Computed values

an YAuPb(110) slab [F-43m, #216] (11.9 Å film) was studied in rev-vdW-DF2, where its calculated energy gap equals 0.00 eV. Within PET-OMAD-S (machine-learned potential), an ordered Ta0.5Nb0.5Ga3(010) slab [C2/m, #12] (5.7 Å film) is found to have a surface energy γ of 1.59 J/m^2. Within DFT (PBE), a neutral carbon monovacancy (VC) in HfNbCN [R3m, #160] (28-atom cell) is found to have an electronic DOS in a window of about ±0.4 eV centered on the Fermi energy of 0.364 states/eV per atom. Within DFT (r2SCAN), the (10-10) surface of wurtzite AlP [P63mc] (6.7 Å film) is found to have an E_vac − E_VBM of 5.99 eV. The (11-20) surface of PdPtSbBi [P3m1] (8.4 Å film) was studied in DFT (PBEsol) (remark: doubtful), where its electronic DOS in a window of about ±0.2 eV centered on the Fermi energy equals 0.331 states/eV per atom. LaRu3Si2 [P6/mmm, #191] was studied in DFT (PBEsol), where its average volume per atom equals 16.3 Å³ per atom. When LaRu3Si2 (P63/m) is measured, the volume is 16.55 Å³/atom (diffraction). Within PET-OMAD-S (machine-learned potential), C49 HfGe2 is found to have an average volume per atom of 17.4 Å³ per atom. In experiments on HfGe2 (Cmcm), the volume is 18.03 Å³/atom (diffraction). LiIr3 [Imm2, #44] was studied in DFT (PBEsol), where its cell parameter a equals 2.665 angstrom, its b-axis lattice constant equals 8.681 angstrom, its c-axis length equals 4.656 angstrom, its theoretical density equals 17.99 g/cm^3, its mean nearest-neighbor separation equals 2.588 angstrom and its min. internuclear distance equals 2.577 angstrom. As measured, LiIr3 (Imm2) has a = 2.673, b = 8.695, c = 4.67 Å (diffraction, on the paper's own axes). Within PW91, ordered Sn0.25Ge0.75Te [Pm-3m, #221] (remark: doubtful: it includes the strain energy of another functional's geometry) is found to have a formation energy referenced to the Fm-3m phases of SnTe and GeTe of 26.16 meV atom⁻¹. Within DFT (PBE), a neutral Si vacancy (site 2 of 2) in HfZrSi2O8 [I-4] (24-atom cell, from the pure elements) (remark: doubtful: it includes the strain energy of another functional's geometry) is found to have a ΔEf of 13.43 eV. ordered Si0.5Ge0.25Sn0.25 [P3m1, #156] was studied in DFT (PBEsol), where its average volume per atom equals 24.1 Å³ per atom. Substitutional mercury on the aluminum site (HgAl) (site 1 of 2) in Ga2AlSb3 [P3m1, #156] (1 in 6) was studied in PBE+D3 (remark: doubtful: it includes the strain energy of another functional's geometry), where its substitution energy E_sub equals 0.76 eV.